Computed values

## Ga₅AlN₆ (space group No. 8), ε_biax = +4.5% in the (100) plane, all other strains zero
GGA-PBE results
me*: 0.14 m0

## Tl₂O (thallium(I) oxide), 2D form, +1.5% equibiaxial in-plane strain
r²SCAN results
electron affinity: 3.6 eV

## Nb₃V₃Sn₂ (space group No. 155), (0001) biaxial strain, ε = -0.8%
WC results
calculated energy gap: 0.0 eV

## InGaAs₂ (space group No. 156)
CHGNet 0.3.0 (machine-learned potential) results
atomic volume: 27 A^3/atom

## MnO (manganese(II) oxide) (space group No. 131), with the lattice vectors of CuO
PBE+U results
DOS within ~0.2 eV of EF: 0.409 states/eV per atom
Fermi-surface average of vF: 3.691 10⁵ m/s
DOS spin polarization near EF: 33.71 %
highest spin moment of any atom: 4.019 Bohr magnetons
experiment: unstrained MnO (Fm-3m): ordered moment 5 μB (for Mn, neutron diffraction)

## RuCo₂PdSi₈ (space group No. 10)
MACE-MPA-0 (machine-learned potential) results
atomic volume: 14 A^3/atom

## Mg₅ZnO₆ (space group No. 65), 5 GPa
r²SCAN results
unit-cell parameter a: 4.172 angstrom
lattice parameter b: 12.52 angstrom
unit-cell parameter c: 4.171 angstrom
crystallographic density Dx: 4.312 g/cc
mean NN distance: 2.075 angstrom

## NbSiC₂ (space group No. 186)
optB88-vdW results
remark: doubtful: it includes the strain energy of another functional's geometry
ΔHf: 0.1 eV atom⁻¹

## L12 Pd₃Fe
PW91 results
DOS within ~0.2 eV of EF: 0.835 states/eV per atom
Fermi-surface average of vF: 2.841 10⁵ m/s
DOS spin polarization near EF: -48.79 %
highest spin moment of any atom: 3.297 Bohr magnetons
experiment: ordered moment 2.72 μB (Cu3Au type, for Fe, ordered state)

## TaNbN₂ (space group No. 156)
GGA-PBEsol results
DOS within ~0.2 eV of EF: 0.255 states/eV per atom
Fermi-surface average of vF: 3.265 10⁵ m/s

## CsCl (cesium chloride) (space group No. 221), (110) biaxial strain, ε = -1.5%
GGA-PBE results
atomic volume: 36 A^3/atom
experiment: unstrained CsCl (Pm-3m): volume 35.04 Å³/atom (diffraction)

## Sc2GaAlO6 (space group P-6m2), -2.4% biaxial strain in the (11-20) plane
GGA-PBEsol results
atomic volume: 10 A^3/atom

## Rh₂Co₄Ni (space group No. 44), (100) biaxial strain, ε = -2.4%
GGA-PBE results
unit-cell parameter a: 2.643 angstrom
lattice parameter b: 3.504 angstrom
unit-cell parameter c: 17.58 angstrom
crystallographic density Dx: 10.21 g/cc
mean NN distance: 2.411 angstrom
shortest bond length from Ni to its first coordination sphere: 2.389 angstrom

## orthorhombic cesium lead bromide (space group No. 62), under uniaxial strain of +2% in the [100] direction, other dimensions fixed
r2SCAN+rVV10 results
me*: 0.71 m0

## B₅AlSb₆ (space group No. 156)
PET-OMAD-S (machine-learned potential) results
bulk modulus B: 87 GPa

## rutile hafnia, (001) biaxial strain, ε = +0.8%
LDA results
me*: 0.71 m0

## TlGeI3 (space group Pm-3m)
HSE06@PBE results
calculated energy gap: 0.6 eV

## TaNbCN (space group P3m1)
GGA-PBE results
DOS within ~0.2 eV of EF: 0.521 states/eV per atom
Fermi-surface average of vF: 3.655 10⁵ m/s

## B2 CoAl (space group Pm-3m)
GGA-PBE results
atomic volume: 12 A^3/atom

## AlGaO3 (space group R3c), +3.6% biaxial strain in the (0001) plane, other dimensions held
LDA results
remark: without LO-TO splitting
highest phonon wavenumber at q = 0 (without LO–TO splitting): 649 cm^-1

## IrNi₃Si₄ (space group No. 6)
MACE-MPA-0 (machine-learned potential) results
atomic volume: 13 A^3/atom

## Zr6SiGeO16 (space group C2)
MACE-MPA-0 (machine-learned potential) results
lowest Γ-point phonon frequency excluding acoustic modes (imaginary reported as negative): 88.03 cm^-1

## VHfZrNbO₈ (space group No. 82), 6 GPa
GGA-PBEsol results
atomic volume: 10 A^3/atom

## Sc₂PbS₄ (space group No. 62)
r²SCAN results
direction-averaged hole mass mh (harmonic mean): 0.618 m0

## In₂ScAlN₄ (space group No. 6)
GGA-PBEsol results
shortest bond length from Al to its first coordination sphere: 1.908 angstrom
d_max from Al to its first coordination shell: 1.993 angstrom

## Ta₂NbN₃ (space group No. 174), (0001) biaxial strain, ε = -3.6%
PET-OMat-S (machine-learned potential) results
atomic volume: 11 A^3/atom

## HfZrTi₂N₄ (space group No. 47), ε_biax = +1.6% in the (010) plane, all other strains zero
GGA-PBE results
mean NN distance: 2.215 angstrom
shortest bond length from N to its first coordination sphere: 2.214 angstrom
d_max from N to its first coordination shell: 2.288 angstrom

## In₂SeS (space group No. 6), uniaxially strained by -1% along [100]
PBE+D3(BJ) results
remark: without LO-TO splitting
highest phonon wavenumber at q = 0 (without LO–TO splitting): 284 cm^-1

## WReO₆ (space group No. 123)
GGA-PBEsol results
unit-cell parameter a: 5.357 angstrom
unit-cell parameter c: 3.786 angstrom
crystallographic density Dx: 7.123 g/cc
mean NN distance: 1.884 angstrom
d_max from O to its first coordination shell: 1.909 angstrom

## B2 BePd (space group Pm-3m)
GGA-PBE results
intraband plasma frequency ωp (isotropic average): 7.050 eV
ρ0λ averaged over transport directions: 7.871 10⁻¹⁶ Ω m²

## AlBP2 (space group P3m1)
GGA-PBEsol results
atomic volume: 16 A^3/atom

## HfAu₂ (space group No. 139)
GGA-PBE results
DOS within ~0.2 eV of EF: 0.514 states/eV per atom
Fermi-surface average of vF: 3.064 10⁵ m/s